First-principles data

Formula; Space group; System; Functional; Remark; Result; experimental value
anatase TiO2; I41/amd; +1.6% biaxial strain in the (001) plane; LDA; -; volume 11.1 Å³ per atom; unstrained TiO2 (I41/amd): volume = 11.17 Å³/atom (diffraction)
Ga4AsSb3; Pmm2; with the lattice vectors of In4AsSb3; HSE06; -; calculated band gap 0.00 eV; unstrained GaAs0.25Sb0.75 (alloy, F-43m): band gap = 0.68 eV (polycrystal, 300 K, optical)
chalcopyrite GaAgTe2; -; -; evGW0@r2SCAN; -; calculated band gap 1.27 eV; band gap = 1.32 eV (chalcopyrite, 300 K)
BaGeF; R-3m; -; LDA; doubtful: it includes the strain energy of another functional's geometry; formation energy -2.28 eV per atom; -
ScYRb2S4; P2/m; -; vdW-DF2; -; formation energy -2.05 eV per atom; -
Zn3Mg2S4Se; R3m; -; r2SCAN; -; volume 21.4 Å³ per atom; -
Cu2MgSiSeTe3; Cm; (001)-plane biaxial strain: +2.25%, cell clamped out of plane; BLYP; -; calculated band gap 0.18 eV; -
AlIn4P2Sb3; R3m; -; r2SCAN+rVV10; -; formation energy -0.24 eV per atom; -
AgCoTe4; P2/m; at 1 GPa; PBEsol; -; lowest optical phonon at the zone centre (negative if imaginary) 66.66 cm⁻¹; -
AgCu2I4; P-42m; -2.4% biaxial strain in the (001) plane; r2SCAN; -; "energy relative to the unstrained cell 3.320 meV/atom; mean in-plane stress, positive in tension -0.674 GPa"; -
PbSnLi2Se3; Cm; -; r2SCAN; -; electron effective mass 0.25 electron masses; -
LiZnN; F-43m; -; PBEsol; -; calculated smallest direct gap 0.706 eV; band gap = 1.91 eV (at an unstated temperature)